Simulation summary

Crystal & Symmetry & Case & Method & Result & observed \\
\hline
IrSi & P21/c & - & HSE12s & volume 13.5 Å³ per atom & IrSi (Pnma): volume = 13.99 Å³/atom (diffraction) \\
UBi2O6 & P-3m1 & +1% biaxial strain in the (0001) plane & r2SCAN & energy relative to the unstrained cell 2.128 meV/atom; mean in-plane stress, positive in tension 2.433 GPa & - \\